First-principles data

With SevenNet-l3i5 (machine-learned potential), we obtain for Ca1 Li2 S4 Zr1 (Pc) a volume of 19.9 Å³/atom.
Calculations on Al1 In5 N6 (P31m) with DFT-PBEsol (remark: doubtful: the gap is so narrow that the bands may be inverted) yield an electron effective mass of 0.04 m_e.
Calculations on ordered Sr₀.₅Ca₀.₅Zr₀.₅Ti₀.₅O₃ (P4̄2c) (+2% [001] uniaxial strain) with rigid-ion Morse (force field) yield an energy relative to the unstrained cell of 4.651 meV/atom and a uniaxial stress, positive in tension of 5.668 GPa.
Calculations on C4 Co1 Sc3 (Immm) with DFT-PBE yield a volume of 11.1 Å³/atom. Measurements on C4 Co1 Sc3 (Immm) find a volume of 11.11 Å³/atom (293 K, diffraction).
With MACE-MPA-0 (machine-learned potential), we obtain for Hf2 K1 O6 Sc1 (P4/mmm) a volume of 13.5 Å³/atom.
With DFT-PBEsol, we obtain for B2 CoFe (Pm-3m) a volume of 11.1 Å³/atom. Experimentally, it has a volume of 11.66 Å³/atom (diffraction).
With rev-vdW-DF2, we obtain for Cd1 O2 Sn1 (P4mm) a density of states within about 0.4 eV of the Fermi level of 0.309 states/eV per atom.
With PBE+D3(BJ), we obtain for ordered SnS₁.₅Se₀.₅ (Cm) (Cm site ordering) a density of 4.918 g/cm³ and a mean distance to the nearest neighbour of 2.603 Å.
With rev-vdW-DF2, we obtain for Y2Se3 (Pnma) (-1% biaxial strain in the (001) plane) a calculated band gap of 0.33 eV.
Calculations on Al6 As1 N5 (R32) (external pressure of 4.5 GPa) with HSE06@PBE yield a calculated band gap of 1.52 eV.
With r²SCAN+rVV10, we obtain for ordered Mg₀.₃₇₅Cd₀.₆₂₅Se₀.₂₅Te₀.₇₅ (R3m) a calculated band gap of 1.10 eV.
With DFT-HSE06, we obtain for ordered InP₀.₇₅As₀.₂₅ (Amm2) a calculated smallest direct gap of 0.955 eV.